DFT results

Crystal  Space group  Case  Theory  Volume per atom [Å³ per atom]  experimental value
In6PAs5  P3m1  (0001) biaxial strain, ε = -2.4%  DFT-r2SCAN  27.1  -
SnPbBa2O6  Fm-3m  -  SevenNet-l3i5+D3(BJ) (machine-learned potential)  15.4  -
Bi2InScO6  R3  -  DFT-PBE  14.6  -
alpha-cristobalite-like CO2  P41212  -  DFT-r2SCAN  7.5  CO2 (Pa-3): volume = 14.82 Å³/atom (150 K, diffraction)
LuYLa4O9  Cm  -  MACE-MPA-0 (machine-learned potential)  15.7  -
NaCl-type SmO  -  -  PET-OMat-S (machine-learned potential)  15.2  volume = 15.52 Å³/atom (diffraction)
Al8Cu4Lu  I4/mmm  -  PET-MAD-S 1.6 (machine-learned potential)  14.7  -
Pb2SeTe  Cm  -  DFT-PBE  33.0  -
Cd3BN3  P4/mmm  -  PET-OMat-S (machine-learned potential)  13.9  -
Li2NbBiO6  R3  -  PET-MAD-S 1.6+D3(BJ) (machine-learned potential)  11.5  -
MoSTe  R3m  (0001) biaxial strain, ε = -3%  DFT (LDA)  19.7  -
Al3GaP2As2  R3m  -  AM05  21.7  -
wurtzite GaAs  P63mc  -  PBEsol+D3(BJ)  22.4  GaAs (F-43m): volume = 22.59 Å³/atom (diffraction)
InLaO3  R-3c  -1% strain applied along the [0001] axis  DFT-PBEsol  13.8  unstrained InLaO3 (Pnma): volume = 13.97 Å³/atom (295 K, diffraction)
Ta2AsP  Imm2  -1.5% biaxial strain in the (001) plane  DFT-PBE  16.5  -
CuSbOSe  R3m  at 8 GPa  PBE+D4  17.1  -
SnHfS2Se2  Pm  -  PBE+D3(BJ)  23.9  -
ZrSiO4  F-43m  (110) biaxial strain, ε = -1.5%  AM05  23.2  unstrained ZrSiO4 (I41/amd): volume = 10.97 Å³/atom (diffraction)
Ni6As2P  P-6  (0001) biaxial strain, ε = +2.25%  DFT-PBEsol  11.8  -
SiGe  P21/m  (001) biaxial strain, ε = +1%  MACE-MPA-0 (machine-learned potential)  22.0  -
Hg3Cd3BeS7  R3m  -  DFT (LDA)  22.9  -
MoNbN2  Imm2  (001) biaxial strain, ε = +1.5%  DFT-r2SCAN  10.7  -
thiospinel Ti2CuS4  Fd-3m  (001) biaxial strain, ε = -1%  DFT-r2SCAN  17.6  unstrained Ti2CuS4 (Fd-3m): volume = 17.89 Å³/atom (293 K, diffraction)
AuCs2PCl6  P4/mmm  -  r2SCAN+D3(BJ)  27.1  -